First-principles data

ordered GaTe₀.₂₅Se₀.₅S₀.₂₅ (P3m1), P3m1 atomic arrangement with 12% mixed pairs
functional: PBE+D3(BJ)
volumetric mass density: 4.932 g/cm3
avg. NN distance r_NN: 2.473 angstrom
lattice constant a: 3.820 angstrom
unit-cell parameter c: 31.79 angstrom

Bi2O3 (P-421c)
functional: DFT-r2SCAN
remark: doubtful
volumetric mass density: 8.924 g/cm3
expt.: density = 9.14 g/cm³ (β, tetragonal)

NbReSe₄ (P6̄m2)
functional: PBE+D3(BJ)
volumetric mass density: 8.201 g/cm3
avg. NN distance r_NN: 2.550 angstrom
lattice constant a: 3.374 angstrom
unit-cell parameter c: 12.22 angstrom
mean Nb-site bond distance (CN = 6): 2.580 angstrom

CuSnS2 (P4mm)
functional: rev-vdW-DF2
volumetric mass density: 5.062 g/cm3
avg. NN distance r_NN: 2.445 angstrom
lattice constant a: 4.653 angstrom
mean Cu-site bond distance (CN = 4): 2.331 angstrom

FeNiGe₂O₆ (R3̄)
functional: DFT-PBE
remark: not the ground state
volumetric mass density: 5.243 g/cm3
avg. NN distance r_NN: 1.928 angstrom
lattice constant a: 5.056 angstrom
mean Ge-site bond distance (CN = 3): 1.880 angstrom

Ni₃Pb₂S₂ (R3̄m)
functional: DFT-PBEsol
volumetric mass density: 9.053 g/cm3
avg. NN distance r_NN: 2.337 angstrom
lattice constant a: 5.556 angstrom
unit-cell parameter c: 13.48 angstrom
mean Ni-site bond distance (CN = 2): 2.164 angstrom
expt.: density = 8.72 g/cm³ (shandite), a = 5.576, c = 13.658 Å (β, shandite, 298 K, natural specimen, X-ray diffraction)

Ta₂CrB₂ (P4/mbm)
functional: DFT-PBE
volumetric mass density: 12.67 g/cm3
avg. NN distance r_NN: 2.180 angstrom
lattice constant a: 5.934 angstrom
unit-cell parameter c: 3.243 angstrom
mean Ta-site bond distance (CN = 6): 2.400 angstrom
expt.: a = 5.905, c = 3.231 Å (powder, experimental cell quoted from ICSD 613557)

InAlAsSb (R3m)
functional: DFT-PBE
volumetric mass density: 4.729 g/cm3
avg. NN distance r_NN: 2.646 angstrom
lattice constant a: 4.363 angstrom
unit-cell parameter c: 21.63 angstrom
mean In-site bond distance (CN = 4): 2.749 angstrom